crystal & symmetry & case & theory & remark & result & experimental value \\
\hline
W₂InCsO₈ & P3̄m1, No. 164 & - & Hartree-Fock & - & calculated bandgap energy 14.08 eV & - \\
Sr2GeSe4 & P21/m & on the lattice of Sr2GeS4 & r²SCAN+D3(BJ) & - & calculated bandgap energy 1.56 eV & unstrained Sr2GeSe4 (Ama2): band gap = 2.0 eV (optical) \\
PtBaTl₂O₄ & I4̄m2, No. 119 & - & r²SCAN & - & electronic DOS in a window of about ±0.2 eV centered on the Fermi energy 1.147 states/eV per atom & - \\
Fe2PtPd & P4/mmm & +1.6% biaxial strain in the (001) plane & PBEsol & - & total magnetic moment per atom 1.66 μB per atom & - \\
NiCo₂YB & P4/mmm, No. 123 & - & PET-OMat-S (machine-learned potential) & - & formation enthalpy -0.35 eV atom⁻¹ & - \\
WNb₇ & I4/mmm, No. 139 & - & PET-MAD-S 1.6 (machine-learned potential) & - & average volume per atom 17.9 A^3/atom & - \\
Mg2SiO4 & P-3m1 & +1.2% uniaxial strain along [11-20] & vdW-DF2 & - & E(ε) − E(0) 0.512 meV per atom; uniaxial stress σ (positive in tension) 1.384 GPa & - \\
Si₃C & Imm2, No. 44 & -4.5% equibiaxial strain in (001), other strain components zero & Tersoff (force field) & without LO-TO splitting & highest-frequency Γ mode without LO–TO splitting 1508 cm⁻¹ & - \\
YAcRb₂S₄ & P2/m, No. 10 & - & r²SCAN & - & calculated smallest valence-to-conduction band gap at the same k-point 2.886 eV & - \\
In₄PtNiCa₂ & Amm2, No. 38 & - & PBEsol & - & formation enthalpy -0.56 eV atom⁻¹ & - \\
Na₃LiI₄ & I4̄2m, No. 121 & - & PBEsol & - & electron band mass 0.34 m_0 & - \\
Mg₂NaRbP₂ & P4mm, No. 99 & - & r²SCAN+D4 & - & hole conductivity effective mass (directional harmonic mean) 0.757 m_0 & - \\
high-pressure clinoenstatite (MgSiO₃) & C2/c, No. 15 & - & optPBE-vdW & without LO-TO splitting & highest-frequency Γ mode without LO–TO splitting 1029 cm⁻¹ & MgSiO3 (R-3): highest zone-centre phonon = 802 cm⁻¹ (powder, 293 K, Raman spectroscopy) \\
AlCoPtTi & F4̄3m, No. 216 & - & r²SCAN & not the ground state & lowest zone-center optical phonon frequency (negative if imaginary) 167.0 cm⁻¹ & - \\
Ti₂Ge₂O₇ & C2/m, No. 12 & - & PBEsol & - & ⟨d⟩ from the Ge site to its 4 NNs 1.795 Å & - \\
TiAg₄Te₃S & Cm, No. 8 & - & r²SCAN+rVV10+SOC & - & average volume per atom 26.8 A^3/atom & - \\